Computed values

Compound, Symmetry, Case, Theory, Result, experimental value
hexagonal OsRu3, P6_3/mmc, -, r²SCAN, computed energy band gap 0.00 eV, -
h-zirconium ruthenium phosphide, -, -, r²SCAN, G 96 GPa; elastic modulus (E) 251 GPa, -
orthorhombic AsHfTe, Immm, -, r2SCAN+rVV10, mass density 9.50 g/cc; energy above the convex hull of competing phases 1 meV atom⁻¹; cohesion energy 5.01 eV atom⁻¹; density of states at the Fermi level 0.11 per eV per atom, -
melilite-type Ca2O7Si2Zn (101), -, -, "band alignment (HSE06, as a correction to r2SCAN)", "HSE06 CBO vs. InP 2.69 eV; hole barrier height Φ_h from InP (HSE06) 1.87 eV; lower of the electron and hole barriers from InP (HSE06, most stable facet) 1.87 eV", -
monoclinic Ni2SSe2Ta, P2_1/m, -, r2SCAN+rVV10, exfoliation energy without dispersion correction 5 meV/Å^2, -
monoclinic C4HfNb5, C2/m, -, r²SCAN, formation energy from the elements -0.65 eV atom⁻¹, -
trigonal silver indium sulfide (AgInS2), P3m1, -, HSE06 with spin-orbit coupling, computed energy band gap 1.68 eV, "AgInS2 (chalcopyrite, I-42d): band gap 1.9 eV"
tetragonal Ga2Mg4Y, P4_2/mnm, -, r²SCAN, mass density 3.59 g/cc; energy above the convex hull of competing phases 46 meV atom⁻¹; cohesion energy 2.66 eV atom⁻¹; density of states at the Fermi level 0.44 per eV per atom, -
orthorhombic indium molybdate (In2Mo3O12), Pbcn, -, r²SCAN, elongation of the Wulff shape 1.06; flatness of the equilibrium crystal shape 1.24; proportion of the equilibrium particle surface occupied by the dominant facet type 37 %; average surface energy γ_avg of the Wulff particle 0.52 J m-2; formation energy E_f of 5 nm NPs -1.962 eV atom⁻¹; sphericity of the equilibrium crystal shape 0.886, -
La2Ni4CuGe3, P-4m2, (112) surface, the study of adsorption in HSE06 (starting from r2SCAN's structures), adsorption energy E_ads of H at the HSE06 level -0.70 eV; E_ads of CO (HSE06) -1.606 eV; HSE06 adsorption energy difference E_ads(H) − E_ads(CO) 0.91 eV, -
cubic magnesium peroxide (MgO2), Pa-3, -, DD-RSH-CAM, computed energy band gap 9.28 eV, "MgO2 (Pa-3): optical gap 4.41 eV (nanostructure, UV-Vis absorption)"
orthorhombic GeSiTi, Cmcm, -, r²SCAN, average surface energy γ_avg of the Wulff particle 1.242 J m-2; proportion of the equilibrium particle surface occupied by the dominant facet type 27 %; flatness of the equilibrium crystal shape 1.15; elongation of the Wulff shape 1.05; sphericity of the equilibrium crystal shape 0.95; formation energy E_f of 5 nm NPs -0.299 eV atom⁻¹, -
trigonal lithium zirconium nitride (Li2ZrN2), P-3m1, element: N, "r2SCAN, harmonic", "r2SCAN frequency of the lowest optical mode at Γ (negative values denote imaginary frequencies) 200 cm-1; highest q = 0 phonon frequency from the analytic part of the r2SCAN dynamical matrix 639 cm-1; ω_min at cell-doubling q-points (r2SCAN, negative if imaginary) 89 cm-1; r2SCAN imaginary soft-mode frequency (most negative value, 0 if none) 0 cm-1; max. phonon freq. (r2SCAN) 702 cm-1; r²SCAN mean phonon frequency 416 cm-1", -
tetragonal silver indium telluride (AgInTe2), I-42d, (110) facet, "band alignment (HSE06, as a correction to r2SCAN+rVV10)", "height of the HSE06 conduction band edge above the water reduction level at pH 7 -0.44 eV; HSE06 driving force for water oxidation at pH 7 0.19 eV; min(HER margin, OER margin) at pH = 7 (HSE06, most stable surface) -0.44 eV", -
tetragonal zinc aluminum telluride (ZnAl2Te4), I-42m, (102) facet, r2SCAN+rVV10, surface formation energy 0.54 J m-2, -
Mg5Ag3, I4/mcm, -, r²SCAN, G 33 GPa; elastic modulus (E) 84 GPa, -
orthorhombic O4VZn2, Imma, -, HSE, computed direct band gap 2.99 eV; mass density 5.50 g/cc; energy above the convex hull of competing phases 55 meV atom⁻¹, O4VZn2 (Fd-3m): density 5200 kg/m³
rhombohedral Ac2I2Pb, R-3m, -, r2SCAN+rVV10, formation energy from the elements -1.37 eV atom⁻¹, -
monoclinic F4HgMg, P2_1/c, -, r2SCAN+rVV10, magnetic moment per atom 0.00 μB per atom, -
tetragonal As3Cd4Cs, P4/mmm, -, r²SCAN, mass density 5.97 g/cc; energy above the convex hull of competing phases -14 meV atom⁻¹; cohesion energy 2.06 eV atom⁻¹, -
zinc selenide (ZnSe), -, -, an optimally tuned hybrid with spin-orbit coupling, computed energy band gap 2.83 eV, "band gap 2.7 eV (zincblende, 298 K)"
orthorhombic BMoW, Fmmm, -, r²SCAN, formation energy from the elements -0.31 eV atom⁻¹, -
o'-diphosphorus pentoxide, -, -, r2SCAN+rVV10, area-normalized exfoliation energy 44.9 meV/Å^2, -
double perovskite FeMn2O6Re, -, -, r²SCAN, magnetic moment per atom 0.30 μB per atom, saturation moment per atom 0.5 μB (magnetisation)